We ran HSE on cubic HfCu3 (Pm-3m) (remark: without LO-TO splitting) and found that its top zone-centre optical mode is 162 cm⁻¹.

In the lab, unstrained SiC (27-layer polytype, R3m) shows a volume of 10.34 Å³/atom (diffraction). We ran PBEsol+D3(BJ) on 4H-SiC (P63mc) (-1.2% biaxial strain in the (0001) plane) and found that its cell volume per atom is 10.0 Å³/atom.

When černýite (Cu2CdSnS4) is calculated with LDA, the enthalpy of formation is -0.52 eV/atom.

We ran HSE on trigonal VHfWC3 (P-3m1) and found that its N(E) within ~0.4 eV of EF is 0.312 states/eV per atom.

When MgBe2ZnS4 (P-42m) (-1% biaxial strain in the (001) plane) is calculated with r²SCAN (remark: without LO-TO splitting), the top zone-centre optical mode is 566 cm⁻¹.

We ran r²SCAN on tetragonal Cd5OS4 (I-4m2) and found that its enthalpy of formation is -0.87 eV/atom.

When orthorhombic Cu2ZnSiS2Se2 (Fmm2) (-3% biaxial strain in the (001) plane) is calculated with HSE, the calculated band gap is 2.11 eV.

We ran GGA-PBEsol on hexagonal YTiB4 (P6/mmm) and found that its K0 is 212 GPa.